Simulation summary

At the HSE06 hybrid DFT level, ordered Pd3Al0.5In0.5 [Fm-3m, no. 225] (1 + 1 superlattice) shows a density of states within about 0.4 eV of the Fermi level of 0.540 states/eV per atom. At the HISS level, wurtzite MgS [P63mc] shows a theoretical band gap of 5.13 eV. According to SG4, B2 PdCu [Pm-3m] has a theoretical band gap of 0.00 eV. Measurements on it find a band gap of 0 eV (metallic, no gap). At the MS0 level, RhNi3 [I4/mmm, no. 139] shows a net moment of 0.83 μB per atom. At the DFT-LDA level, MnCoN2 [P-4m2, no. 115] (1 + 1 superlattice) shows a density of states within about 0.4 eV of the Fermi level of 0.816 states/eV per atom. According to r2SCAN meta-GGA, TaMoRh2 [P4/mmm] (4 + 4 superlattice) has an energy of formation of -0.32 eV per atom. According to r2SCAN meta-GGA, PtAuAg2 [R-3m] (1 + 1 superlattice) has a density of 15.12 g/cm³, a mean distance to the nearest neighbour of 2.852 Å, a lattice constant a of 2.854 Å, a lattice constant c of 28.38 Å, a mean distance from Au to its 12 nearest neighbours of 2.884 Å and a mean distance from Pt to its 12 nearest neighbours of 2.853 Å. According to HSE06 hybrid DFT, HfNbS2Te2 [P3m1] has a density of states within about 0.4 eV of the Fermi level of 0.393 states/eV per atom. According to DFT (PBEsol), V10PtRh [Pmma, no. 51] (2 + 2 superlattice) has a theoretical band gap of 0.00 eV. According to r2SCAN+D3(BJ), CuSF [C2/m, no. 12] has an energy of formation of -0.80 eV per atom. At the DFT (PBEsol) level, Zn4S2TeSe [I-4] (1 + 1 superlattice) shows an energy of formation of -0.65 eV per atom. According to vdW-DF-cx, Sc2Pt2Pd2ZnCd [P-4m2] (1 + 1 superlattice) (remark: doubtful: it includes the strain energy of another functional's geometry) has an energy of formation of -0.93 eV per atom. According to r2SCAN meta-GGA, ScNiZn [Imma] has an energy of formation of -0.43 eV per atom. According to HSE06 hybrid DFT, Mo2NiPt [Pmm2, no. 25] (1 + 1 superlattice) has a volume of 13.9 Å³ per atom. At the SG4 level, Mg2TiVIr2Zn2 [Pmn2_1, no. 31] (2 + 2 superlattice) shows a reflectance at 589 nm of 59.25 %, a refractive index at 589 nm of 2.837, an extinction coefficient at 589 nm of 3.623, a refractive index at 193 nm of 1.324 and an extinction coefficient at 193 nm of 1.981. At the r2SCAN meta-GGA level, a freestanding sheet of SnZnS2 (two layers, parallel, S over S) (remark: doubtful) shows a work function of 3.25 eV. According to DFT (PBEsol), FeNiGe2 [P6/mmm, no. 191] (2 + 2 superlattice) has an energy of formation of -0.26 eV per atom. At the r2SCAN meta-GGA level, Co2ZrSiGe [Cmme, no. 67] (2 + 2 superlattice) shows a density of states within about 0.4 eV of the Fermi level of 0.564 states/eV per atom. At the DFT (PBEsol) level, CrMnAs2 [Pmn2_1, no. 31] shows a theoretical band gap of 0.00 eV. According to DFT-LDA, ordered Zn0.5Cd0.5CN2 [R-3m, no. 166] (1 + 1 superlattice) has a mean electron mass of 0.70 electron masses. According to r2SCAN meta-GGA, IrAl5 [P4/mmm] has an energy of formation of -0.34 eV per atom. At the HSE06+D3 level, a freestanding sheet of GaSe (two layers, parallel, Se over a deeper Se) shows an ionization potential of 5.95 eV. According to BEEF-vdW, MgPtGa [P6_3/mmc, no. 194] has an energy of formation of -0.66 eV per atom. At the RPA@r2SCAN level, BaAg2 [P6/mmm] shows an energy of formation of -0.25 eV per atom.